{"formula": "BAl2N3", "sg": "Cc", "case": "+2% biaxial strain in the (100) plane", "xc": "DFT-r2SCAN", "low-frequency dielectric constant": 9.9}
{"formula": "Mg4SSe3", "sg": "Pm-3m", "case": "-1% uniaxial strain along [001]", "xc": "DFT-HSE06", "calculated Eg [eV]": 2.79}
{"formula": "chalcopyrite-type ZnSnP2", "case": "+0.8% biaxial strain in the (100) plane", "xc": "DFT-PBEsol", "average volume per atom [Å3/atom]": 22.5}
{"formula": "HfTi2MoN4", "sg": "P3m1", "xc": "revTPSS", "D(E) averaged from about 0.2 eV below to about 0.2 eV above EF [states/eV per atom]": 0.563}
{"formula": "MgZn3O4", "sg": "Cmmm", "case": "-2.4% uniaxial strain along [100]", "lab value": "MgZn3O4 (alloy, P63mc): band gap 3.83 eV (film, optical absorption)", "xc": "RS-DDH", "calculated Eg [eV]": 3.53}
{"formula": "C40 VSi2", "sg": "P6_222", "case": "+2.4% uniaxial strain along [11-20]", "lab value": "unstrained VSi2 (P6422): volume 12.82 Å³/atom (diffraction)", "xc": "DFT-HSE06", "average volume per atom [Å3/atom]": 12.6}
{"formula": "TiAl3-type TaPt3", "case": "on the lattice of VPt3", "xc": "r2SCAN+SOC", "D(E) averaged from about 0.2 eV below to about 0.2 eV above EF [states/eV per atom]": 0.356}
{"formula": "SrZnTeO5", "sg": "C2/c", "xc": "PET-OMat-S (machine-learned potential)", "minimum optical phonon frequency ω_min at the Γ point (imaginary modes negative) [cm-1]": 58.33}
{"formula": "AuAgIn3Sn", "sg": "Pmm2", "case": "at 4.5 GPa", "xc": "HISS", "D(E) averaged from about 0.2 eV below to about 0.2 eV above EF [states/eV per atom]": 0.260}
{"formula": "Ba3Cu2O5", "sg": "Immm", "xc": "DFT-r2SCAN", "D(E) averaged from about 0.2 eV below to about 0.2 eV above EF [states/eV per atom]": 0.208}
{"formula": "Zr6GaZn", "sg": "P-6m2", "xc": "LAK", "calculated Eg [eV]": 0.00}
{"formula": "NaGdSe2", "sg": "R-3m", "case": "-1.6% biaxial strain in the (0001) plane", "xc": "BLYP+U", "max. atomic spin moment ms [μ_B]": 6.865}
{"formula": "Ga5AlP4Sb2", "sg": "Pmm2", "case": "+1.5% biaxial strain in the (001) plane", "xc": "B1WC", "calculated direct band gap [eV]": 1.114}
{"formula": "GaAl5As6", "sg": "P-4m2", "xc": "DFT-r2SCAN", "mass density [g/cm^3]": 3.962, "average nearest-neighbour interatomic distance [angstrom]": 2.457, "lattice parameter a [angstrom]": 4.014, "unit-cell parameter c [angstrom]": 17.01, "avg. NN distance at the As site (4 neighbors) [angstrom]": 2.457}
{"formula": "Mg5Y", "sg": "P4/mmm", "xc": "r2SCAN+SOC", "D(E) averaged from about 0.2 eV below to about 0.2 eV above EF [states/eV per atom]": 0.521}
{"formula": "VNb2", "sg": "I4/mmm", "xc": "DFT-r2SCAN", "mass density [g/cm^3]": 7.958, "average nearest-neighbour interatomic distance [angstrom]": 2.739, "lattice parameter a [angstrom]": 3.191, "unit-cell parameter c [angstrom]": 9.704, "avg. NN distance at the Nb site (14 neighbors) [angstrom]": 2.967}
{"formula": "SnSiO4", "sg": "P2/c", "xc": "TASK", "conduction-band effective mass [m₀]": 0.35}
{"formula": "Ca2GeSe3", "sg": "P-3m1", "xc": "DFT-PBEsol", "remark": "without LO-TO splitting", "highest phonon wavenumber at q = 0 (without LO–TO splitting) [cm-1]": 254}
{"formula": "Zn2SnGeO6", "sg": "R3", "xc": "DFT-r2SCAN", "conduction-band effective mass [m₀]": 0.24}
{"formula": "CuHf2Sb3", "sg": "P-4m2", "xc": "rSCAN", "remark": "doubtful: it includes the strain energy of another functional's geometry", "ΔEf [eV per atom]": -0.40}
{"formula": "Au4CuIn", "sg": "P3m1", "xc": "DFT-PBEsol", "c-axis resistivity–mean free path product [10⁻¹⁶ Ω m²]": 12.70}
{"formula": "Sr2Bi3", "sg": "Immm", "xc": "DFT-r2SCAN", "D(E) averaged from about 0.2 eV below to about 0.2 eV above EF [states/eV per atom]": 0.431, "G_VRH [GPa]": 18.39, "Young's modulus (Voigt–Reuss–Hill average) [GPa]": 47.43, "Poisson's ratio (Voigt–Reuss–Hill average)": 0.289, "vL (polycrystal) [km s⁻¹]": 2.885, "transverse sound velocity vt of the polycrystalline aggregate [km s⁻¹]": 1.570}
{"formula": "HfZrInN", "sg": "P-3m1", "xc": "r2SCAN+D3(BJ)-ATM", "D(E) averaged from about 0.2 eV below to about 0.2 eV above EF [states/eV per atom]": 0.363}
{"formula": "ScHfNi", "sg": "P4/nmm", "xc": "LDA (VWN)", "D(E) averaged from about 0.2 eV below to about 0.2 eV above EF [states/eV per atom]": 0.962}